corundum-type titanium sesquioxide (space group R-3c), titanium-site antimony (Sb_Ti), on 1 of 16 sublattice sites
functional: DFT-r2SCAN
length of lattice vector a: 5.157 Å
c: 13.76 Å
average nearest-neighbor distance at the 6-coordinate dopant site: 2.212 Å
relative change in volume per atom: 2.435 %

Y3Au2Ag3 (space group P-62m), (10-10) facet, film 19.1 angstroms in thickness
functional: DFT-HSE06
remark: doubtful: it includes the strain energy of another functional's geometry
surface energy: 1.4 J/m²

alpha-VIr (space group Cmmm)
functional: DFT-r2SCAN
atomic volume: 14 Å³/atom
experimental value: volume 13.67 Å³/atom (diffraction)

ZrTiSn (space group P31m), neutral antisite titanium on the zirconium sublattice (Ti_Zr), pure-element reservoirs, 27-atom supercell
functional: DFT-PBEsol
formation energy: 0.7 eV

Zr2TiCu, (110) film, about 11 Å thick
functional: DFT-r2SCAN
computed bandgap energy: 0.0 eV

alpha-tungsten(VI) oxide (space group P4/ncc), tungsten-site indium (In_W), on 1 of 8 sublattice sites
functional: optPBE-vdW
remark: doubtful: a missing or small moment may come from starting with too little spin, or none
M_tot per cell: 0.002 Bohr magnetons
maximum site-projected spin moment: 0.000 Bohr magnetons

Ga7AlN6P2 (space group P3m1), neutral phosphorus vacancy (V_P) (next to 4 Ga), 48-atom host supercell
functional: DFT-r2SCAN
average displacement of first-nearest-neighbor atoms away from the defect site: -0.318 Å
max. displacement of host atoms: 0.377 Å

Y2CuTe (space group Cmcm)
functional: DFT-PBEsol
bulk elastic modulus: 70 GPa

MgCdS2 (space group R3m), neutral magnesium interstitial (Mg_i), pure-element reservoirs, 32-atom supercell
functional: MS-PBEl
remark: doubtful: it includes the strain energy of another functional's geometry
formation energy: 1.8 eV

monoclinic Ba2BiTaO6, barium-site rubidium (Rb_Ba), on 1 of 8 sublattice sites
functional: PET-OMat-S+D3(BJ) (machine-learned potential)
energy of substitution: 2.8 eV

CaMg2S3 (space group P-3m1), neutral calcium vacancy (V_Ca), 24-atom host supercell
functional: r2SCAN+D3(BJ)
remark: doubtful: the moment doesn't fit the electron count, so bands are partly filled on this k-mesh
M_tot per cell: 1.876 Bohr magnetons
maximum site-projected spin moment: 0.153 Bohr magnetons

PdNi2B (space group Cmcm), (001) facet, film 13.3 angstroms in thickness
functional: DFT-HSE06
remark: doubtful: it includes the strain energy of another functional's geometry
surface energy: 1.9 J/m²

Sr6RhPt (space group P-31c), platinum-site silver (Ag_Pt), on 1 of 4 sublattice sites
functional: DFT-HSE06
energy of substitution: 1.7 eV

SrNbO3 (space group R-3c), (11-20) facet, film 8.5 angstroms in thickness
functional: DFT-PBEsol
N(E) within ~0.2 eV of EF: 0.386 states/eV per atom

BaCaCu2Si2 (space group P-3m1), silicon-site bismuth (Bi_Si), on 1 of 8 sublattice sites
functional: AM05
remark: doubtful
N(E) within ~0.4 eV of EF: 0.564 states/eV per atom

BiB2O4F (space group P32)
functional: DFT-PBEsol
formation energy per atom: -2.3 eV atom⁻¹

TaMn2Fe2Cd (space group C2)
functional: DFT-r2SCAN
N(E) within ~0.4 eV of EF: 0.800 states/eV per atom
spin polarization P close to the Fermi level: -16.52 %
maximum site-projected spin moment: 2.308 Bohr magnetons

YLuO3 (space group R-3), (10-11) facet, film 9.3 angstroms in thickness
functional: GAM
remark: doubtful: it includes the strain energy of another functional's geometry
surface energy: 1.6 J/m²

YV4Fe8 (space group I4/mmm)
functional: MS-PBEl
remark: doubtful
N(E) within ~0.4 eV of EF: 0.861 states/eV per atom
spin polarization P close to the Fermi level: -0.28 %
maximum site-projected spin moment: 1.860 Bohr magnetons

WPtAu (space group P4/nmm), (100) facet, film 6.9 angstroms in thickness
functional: BLYP
remark: doubtful: it includes the strain energy of another functional's geometry
surface energy: 1.3 J/m²

AuInCr4S8 (space group F-43m), neutral chromium vacancy (V_Cr), pure-element reservoirs, 28-atom supercell
functional: MS0
remark: doubtful: it includes the strain energy of another functional's geometry
formation energy: 4.6 eV

NaBH3 (space group P-1), (100) facet, film 14.3 angstroms in thickness
functional: DFT (LDA)
remark: doubtful: it includes the strain energy of another functional's geometry
surface energy: 1.4 J/m²

strontium stannate (space group Cmcm), tin-site bismuth (Bi_Sn), on 1 of 6 sublattice sites
functional: PBEsol+D3(BJ)
remark: doubtful: it includes the strain energy of another functional's geometry
energy of substitution: 2.8 eV

CaPdCuZn (space group R3m)
functional: r2SCAN+D3(BJ)
atomic volume: 19 Å³/atom

Mg3IrO6 (space group R-3), Pt substituting for Ir (site 2 of 2), 1 in 4
functional: DFT-r2SCAN
remark: not the ground state
length of lattice vector a: 8.585 Å
c: 10.17 Å
average nearest-neighbor distance at the 6-coordinate dopant site: 1.959 Å
relative change in volume per atom: -0.102 %

SrNiSe2 (space group Cmcm)
functional: PBEsol+DMFT
highest long-lived on-site d-electron moment in the paramagnetic (PM) phase: 0.136 Bohr magnetons
largest instantaneous d-shell magnetic moment: 0.963 Bohr magnetons
mass enhancement m*/m: 1.476

InSn2Sb (space group I-42d), (110) facet, film 4.6 angstroms in thickness
functional: DFT (LDA)
electron affinity: 4.4 eV

BaTiO3 (space group C2/m), (001) surface, 12.1 Å film
functional: r2SCAN+D3(BJ)-ATM
surface energy: 0.8 J/m²

Ta3W3Mo (space group R3m)
functional: MACE-MPA-0 (machine-learned potential)
bulk elastic modulus: 306 GPa

ZnInSn (space group F-43m), (110) facet, film 4.6 angstroms in thickness
functional: r2SCAN+rVV10
surface energy: 0.7 J/m²

CaZn2AlSi (space group I-4m2)
functional: MS2
N(E) within ~0.4 eV of EF: 0.220 states/eV per atom

NiAuTe4 (space group P2/m)
functional: DFT-PBEsol
atomic volume: 24 Å³/atom